When MgRu<sub>2</sub>Sb (Fm-3m) is calculated with r2SCAN, the net magnetic moment μ is 0.00 μB per atom. We ran r2SCAN on NaPdH2 (R-3m) and found that its net magnetic moment μ is 0.00 μB per atom. We ran r2SCAN on inverse Heusler Fe<sub>2</sub>RuSi and found that its net magnetic moment μ is 1.30 μB per atom. Experiment gives Fe2RuSi (Fm-3m) a saturation moment per atom of 1.218 μB (saturation magnetization at 5 K). We ran r2SCAN on RbGeClF<sub>3</sub> (Cm) and found that its net magnetic moment μ is 0.00 μB per atom. We ran PBEsol on YSc<sub>2</sub>Rh (Pnma) and found that its net magnetic moment μ is 0.00 μB per atom. When orthorhombic LaBO<sub>3</sub> is calculated with r2SCAN, the net magnetic moment μ is 0.00 μB per atom. We ran r2SCANh on LiNi<sub>2</sub>FeO<sub>4</sub> (I4/mmm) and found that its net magnetic moment μ is 0.00 μB per atom. We ran r2SCAN on RhIr<sub>2</sub>Sn<sub>3</sub> (Amm2) and found that its net magnetic moment μ is 0.00 μB per atom. We ran r2SCAN on RbYHg<sub>4</sub> (P6/mmm) and found that its net magnetic moment μ is 0.00 μB per atom. We ran r2SCAN on ScPtSi (Pnma) and found that its net magnetic moment μ is 0.00 μB per atom. When L12 LaPd3 (Pm-3m) is calculated with r2SCAN+rVV10, the net magnetic moment μ is 0.00 μB per atom. We ran r2SCAN on Na<sub>2</sub>BiSbS<sub>4</sub> (Ccc2) and found that its net magnetic moment μ is 0.00 μB per atom. We ran r2SCAN on PmRu<sub>2</sub>P<sub>2</sub> (I4/mmm) (remark: 4f moments left out) and found that its net magnetic moment μ is 0.00 μB per atom. When NbOBr<sub>2</sub> (C2/m) is calculated with r2SCAN+D4, the net magnetic moment μ is 0.00 μB per atom. When AgHgNO<sub>3</sub> (P2<sub>1</sub>/m) is calculated with HSE06+D3, the net magnetic moment μ is 0.00 μB per atom. We ran r2SCAN+rVV10 on wurtz-stannite AgCd<sub>2</sub>GaSe<sub>4</sub> and found that its net magnetic moment μ is 0.00 μB per atom.